[r2SCAN] Ca2FePdH6 in P-3m1: theoretical E_gap = 0.97 eV
[r2SCAN] Ge2TeSe in R-3m: theoretical E_gap = 0.28 eV
[HSE06] CaBi3Ge3As5O24 in P3: theoretical E_gap = 3.61 eV
[r2SCAN] Bi₃SbAs₂ in Cm, monoclinic, nonmagnetic calculation: theoretical E_gap = 0.00 eV
[r2SCANh] Ta₂Li₂OSF₈ in P4/n, tetragonal: theoretical E_gap = 4.48 eV
[DD-r2SCANH with spin-orbit coupling] tetragonal PbTiO3 in P4mm: theoretical E_gap = 3.39 eV
[HSE06] BiSbTe₃ in C2/m, monoclinic: theoretical E_gap = 0.85 eV
[r2SCAN] ScGe2 in Cmcm: theoretical E_gap = 0.00 eV; vs lab value: band gap 0 eV (a metal, no gap)
[r2SCANh] AgLaO₂ in R3̄m, rhombohedral: theoretical E_gap = 4.05 eV
[HSE06] Sr4PtAs2 in I-42d: theoretical E_gap = 1.49 eV
[HSE06] Ga₂In₂AuAg₃Te₈ in P4̄, tetragonal: theoretical E_gap = 0.86 eV
[HSE06] AlAgSe₂ in P2₁2₁2₁, orthorhombic: theoretical E_gap = 2.53 eV; vs lab value: AlAgSe2 (I-42d): band gap 2.55 eV